At the r2SCAN level, Na3LiH4Se4 (P2) shows a volume of 23 Å3/atom. When PdS (P42/m) is measured, the volume is 17.07 Å³/atom (diffraction). At the r2SCAN level, palladium monosulfide (P63/mmc) shows a volume of 16 Å3/atom. According to r2SCAN, BaMgAu2Zn2 (P-3m1) has a volume of 22 Å3/atom. At the PBEsol level, SbVO4 (P21/c) (remark: not the ground state) shows a volume of 11 Å3/atom. At the PBEsol level, NbWCo3Ni3 (Amm2) shows a volume of 11 Å3/atom. When ZrO2 (P42/nmc) is measured, the volume is 11.13 Å³/atom (diffraction). At the r2SCAN level, t-zirconium(IV) oxide (remark: doubtful: two programs disagree under PBEsol) shows a volume of 11 Å3/atom. Experiment gives SnZrS3 (Pnma) a volume of 23.63 Å³/atom (295 K, diffraction). According to HSE06, SnZrS3 (Pnma) has a volume of 25 Å3/atom. At the MACE-MPA-0 (machine-learned potential) level, Si2GeO6 (Ima2) shows a volume of 14 Å3/atom. According to r2SCAN, Co5Cu2 (Immm) has a volume of 11 Å3/atom. According to r2SCAN, BaCu2Al (P63/mmc) has a volume of 23 Å3/atom. At the r2SCAN level, Zn2HgIn3P3S3 (Cm) shows a volume of 24 Å3/atom. At the r2SCAN+rVV10 level, VMo2 (C2/m) shows a volume of 15 Å3/atom. At the PBEsol level, Ag2In3 (C2/m) shows a volume of 21 Å3/atom. At the PBEsol level, ScHf2Zn9 (C2/m) shows a volume of 16 Å3/atom. At the PET-OMat-S (machine-learned potential) level, Y2Ag2ZrTiS8 (C2/m) shows a volume of 23 Å3/atom. At the PET-OMAD-S (machine-learned potential) level, Au2Al (Fm-3m) shows a volume of 18 Å3/atom. When BaTiO3 (R3m) is measured, the volume is 12.85 Å³/atom (diffraction). At the HSE06 level, BaTiO3 (C2/m) shows a volume of 17 Å3/atom. According to r2SCAN, RbKMg6Cd2P6 (Fmm2) has a volume of 24 Å3/atom. According to rVV10, Te5S (P1) has a volume of 34 Å3/atom. According to PET-OMat-S (machine-learned potential), InGa4P3NSb (Cm) has a volume of 21 Å3/atom. According to r2SCAN, BaPtMnGa (Cm) has a volume of 25 Å3/atom. In experiments on Cu2ZnSnS4 (I-4), the volume is 20.02 Å³/atom (293 K, diffraction). At the PET-OMat-S (machine-learned potential) level, copper zinc tin sulphide (Pmc21) shows a volume of 20 Å3/atom. At the r2SCAN level, ScPt2Zn (I-4m2) shows a volume of 16 Å3/atom. According to PET-OMat-S (machine-learned potential), CrGeO4 (I41md) has a volume of 10 Å3/atom. At the MACE-MPA-0 (machine-learned potential) level, TaIrGe (P-43m) shows a volume of 19 Å3/atom. According to OFR2, IrPdCoNiSi2 (Pmm2) has a volume of 12 Å3/atom. At the r2SCAN+D3(BJ) level, Sr2HgAsSb (Cmc21) shows a volume of 31 Å3/atom. At the r2SCAN level, AgAlSTe (Cc) shows a volume of 26 Å3/atom. At the PET-OMAD-S+D3(BJ) (machine-learned potential) level, ScAsS4 (P-1) shows a volume of 20 Å3/atom. When CsIO3 (R3m) is measured, the volume is 20.37 Å³/atom (296 K, diffraction). At the PBEsol level, CsIO3 (Pmn21) shows a volume of 20 Å3/atom. At the HSE06 level, Ta3Ag2 (Fmmm) shows a volume of 18 Å3/atom. According to PBEsol, copper(I) antimonide (R-3m) has a volume of 14 Å3/atom.